Computed values

1. PbMnI4 (R-3m), +1% biaxial strain in the (0001) plane: r2SCAN+rVV10 magnetic moment per atom 0.8 μB per atom
2. CdHgSTe (R3m): DFT (r2SCAN) (remark: without LO-TO splitting) ω_max(Γ) 255 cm⁻¹
3. tetragonal ZnAuMn2 (No. 123), under uniaxial strain of -2.25% in the [001] direction: RPBE computed band gap 0.0 eV
4. cubic strontium disilicide: DFT-PBE isotropic aggregate VP 5.476 km/s, shear sound speed (polycrystalline) 3.039 km/s, θD^el 352.4 K [experiment: Debye temperature 380 K (polycrystal, from elastic constants, quoted from Hashimoto et al.)]
5. trigonal ZnHgSeTe (No. 156): MACE-MPA-0 (machine-learned potential) formation energy per atom -0.3 eV atom⁻¹
6. β-indium monoselenide: rev-vdW-DF2 B0 26 GPa [experiment: InSe (3-layer polytype, R3m): bulk modulus 35 GPa (ultrasonic measurement)]
7. Li2O (Fm-3m), at 4 GPa: DFT (r2SCAN) unit-cell parameter a 4.513 angstrom, D_calc 2.159 g/cm³, mean NN distance 1.954 angstrom, minimum first-shell coordination distance d_min of Li 1.954 angstrom, d_max from Li to its first coordination shell 1.954 angstrom, relative volume variation -3.859 % [experiment: Li2O (Fm-3m) at ambient pressure: density 2.01 g/cm³ (288 to 293 K); Li2O (anti-fluorite, Fm-3m) at ambient pressure: a = 4.611 Å (298 K)]
8. WMoS4, sheet, +3.2% uniaxial strain along a shortest lattice vector: DFT-PBEsol electron affinity χ 4.2 eV
9. α-cristobalite germanium oxide, biaxially strained by +2.4% in the (001) plane, cell otherwise fixed: PET-OMat-S (machine-learned potential) strain energy Es 2.892 meV/atom, average of the two in-plane principal stresses (tension taken as positive) 1.166 GPa
10. hexagonal ordered Ni2Ge0.5Si0.5 (No. 187), under an applied pressure of 5 GPa: DFT-PBEsol mean density of states in a window of roughly ±0.2 eV centred on EF 0.562 states/eV per atom
11. cubic SnCr2V (No. 225): WC (remark: doubtful) mean density of states in a window of roughly ±0.2 eV centred on EF 0.401 states/eV per atom, average electron speed at the Fermi level 1.790 10⁵ m/s, spin polarization near the Fermi level -75.82 %, largest atomic spin magnetic moment 1.814 μB
12. YVO4 (Cmmm), at 7.5 GPa: DFT (r2SCAN) computed band gap 0.9 eV [experiment: YVO4 (I41/amd) at ambient pressure: band gap 3.5 eV (host of activated phosphor)]
13. orthorhombic NiPdSi2 (No. 25), -2.25% [001] uniaxial strain, lateral dimensions fixed: PET-OMat-S (machine-learned potential) (remark: doubtful) strain energy Es 6.628 meV/atom, axial stress under uniaxial loading (tensile positive) -7.780 GPa
14. tetragonal Li5FBr4 (No. 139): SevenNet-0 (machine-learned potential) (remark: without LO-TO splitting) ω_max(Γ) 329 cm⁻¹
15. ScNi3 (Pm-3m): PET-OMat-S (machine-learned potential) isotropic aggregate VP 5.698 km/s, shear sound speed (polycrystalline) 3.039 km/s, θD^el 433.5 K
16. orthorhombic Fe3Mn (No. 25), under biaxial strain of +0.8% in the (010) plane: DFT-PBEsol d_max from Mn to its first coordination shell 2.476 angstrom, out-of-plane strain normal to (010) -0.389 %
17. rhombohedral InBPAs (No. 160): DFT-PBEsol B0 83 GPa
18. HgI (F-43m): rSCAN (remark: doubtful: it includes the strain energy of another functional's geometry) formation energy per atom -0.1 eV atom⁻¹ [experiment: Hg2I2 (I4/mmm): formation enthalpy -120.9 kJ/mol, or -0.3133 eV/atom (298 K)]
19. Nb4Te3 (R-3m), on the lattice of Bi4Te3: optB88-vdW (remark: doubtful) mean density of states in a window of roughly ±0.2 eV centred on EF 0.931 states/eV per atom
20. monoclinic HfSiO4 (hafnium orthosilicate) (No. 3): revTPSS computed band gap 5.1 eV [experiment: HfSiO4 (amorphous): band gap 6.0 eV]
21. FeZn13 (C2/m), +1% biaxial strain in the (001) plane: DFT-PBEsol (remark: doubtful) strain energy Es 1.404 meV/atom
22. B2 FeCo: PW91 mean density of states in a window of roughly ±0.2 eV centred on EF 0.742 states/eV per atom, average electron speed at the Fermi level 3.422 10⁵ m/s, spin polarization near the Fermi level -63.87 %, largest atomic spin magnetic moment 2.723 μB [experiment: ordered moment 2.9 μB (for Fe, ordered alloy, neutron diffraction and magnetometer)]
23. tetragonal NbDyS4 (No. 119), under an applied pressure of 3 GPa: DFT-PBEsol spin polarization near the Fermi level -94.34 %, largest atomic spin magnetic moment 4.799 μB
24. tetragonal Nb2Ta2CN3 (No. 139), under an applied pressure of 10 GPa: DFT-PBEsol mean density of states in a window of roughly ±0.2 eV centred on EF 0.429 states/eV per atom
25. cubic Mo4TaSc (No. 216): PET-OMat-S (machine-learned potential) (remark: without LO-TO splitting) ω_max(Γ) 351 cm⁻¹
26. Ti3CrCN3 (Cm), -1% uniaxial strain along [001]: DFT-PBEsol mean density of states in a window of roughly ±0.2 eV centred on EF 0.270 states/eV per atom, spin polarization near the Fermi level -51.77 %, largest atomic spin magnetic moment 1.527 μB, strain energy Es 1.338 meV/atom, axial stress under uniaxial loading (tensile positive) -4.768 GPa
27. tetragonal GaInSc2N4 (No. 139), under biaxial strain of +1.5% in the (001) plane: DFT-PBE (remark: doubtful: the gap is so narrow that the bands may be inverted) conduction-band effective mass 0.19 m₀
28. orthorhombic ordered SnS1.5Se0.5 (No. 26), under uniaxial strain of -1.2% in the [010] direction: PBE+D3(BJ) unit-cell parameter a 3.721 angstrom, cell parameter along the b axis 6.337 angstrom, unit cell dimension c 11.86 angstrom, D_calc 4.898 g/cm³, mean NN distance 2.592 angstrom, minimum first-shell coordination distance d_min of S 2.565 angstrom
29. monoclinic Si3Se2O4 (No. 5): DFT-PBE unit-cell parameter a 5.296 angstrom, cell parameter along the b axis 10.44 angstrom, unit cell dimension c 5.921 angstrom, D_calc 3.112 g/cm³, mean NN distance 1.776 angstrom, interaxial angle β in the conventional cell 92.99 deg
30. rhombohedral NiCoO3 (No. 148), under biaxial strain of -3% in the (0001) plane: DFT-PBEsol mean density of states in a window of roughly ±0.2 eV centred on EF 0.437 states/eV per atom, spin polarization near the Fermi level 78.30 %, largest atomic spin magnetic moment 0.730 μB, average of the two in-plane principal stresses (tension taken as positive) -12.93 GPa
31. wurtzite indium(III) phosphide (No. 186): hybrid DFT (HSE06) computed minimum direct band gap 1.105 eV [experiment: InP (P63mc): band gap 1.42 eV (nanostructure, 300 K, photoluminescence)]
32. tetragonal ordered PbS0.5Se0.5 (No. 129): DFT (LDA) computed band gap 0.2 eV [experiment: PbS0.5Se0.5 (alloy, Fm-3m): band gap 0.33 eV (300 K)]